Compound; Symmetry; Functional; Result; experimental value
triclinic potassium lead thorium fluoride (K3Pb5ThF17); P1; DFT (r2SCAN); "Raman efficiency of the most intense line above 50 cm⁻¹ 7.6 10⁻⁹ per cm and steradian; total Raman scattering efficiency above 50 cm⁻¹ (excluding LO modes) 135.1 10⁻⁹ per cm and steradian; area fraction of the strongest peak in the Raman spectrum 6 %; highest zone-centre vibrational wavenumber excluding the longitudinal-optical (LO) shift 457 cm⁻¹"; -
MnCoSi4; Cmce; DFT (r2SCAN); "Raman efficiency of the most intense line above 50 cm⁻¹ 12812.1 10⁻⁹ per cm and steradian; total Raman scattering efficiency above 50 cm⁻¹ (excluding LO modes) 85920.4 10⁻⁹ per cm and steradian; area fraction of the strongest peak in the Raman spectrum 15 %; highest zone-centre vibrational wavenumber excluding the longitudinal-optical (LO) shift 519 cm⁻¹"; -
orthorhombic barium carbide (BaC2); Cmce; DFT (r2SCAN); "Raman efficiency of the most intense line above 50 cm⁻¹ 463.7 10⁻⁹ per cm and steradian; total Raman scattering efficiency above 50 cm⁻¹ (excluding LO modes) 1072.6 10⁻⁹ per cm and steradian; area fraction of the strongest peak in the Raman spectrum 43 %; highest zone-centre vibrational wavenumber excluding the longitudinal-optical (LO) shift 1892 cm⁻¹"; BaC2 (I4/mmm): highest zone-centre phonon = 1833 cm⁻¹ (Raman)
InSbSeS2; R-3m; r²SCAN+rVV10; "Raman efficiency of the most intense line above 50 cm⁻¹ 15114.3 10⁻⁹ per cm and steradian; total Raman scattering efficiency above 50 cm⁻¹ (excluding LO modes) 58349.3 10⁻⁹ per cm and steradian; area fraction of the strongest peak in the Raman spectrum 26 %; highest zone-centre vibrational wavenumber excluding the longitudinal-optical (LO) shift 280 cm⁻¹"; -
trigonal Li2Ba3Zr(PO4)4; P-3; DFT (r2SCAN); "Raman efficiency of the most intense line above 50 cm⁻¹ 52.0 10⁻⁹ per cm and steradian; total Raman scattering efficiency above 50 cm⁻¹ (excluding LO modes) 284.8 10⁻⁹ per cm and steradian; area fraction of the strongest peak in the Raman spectrum 18 %"; -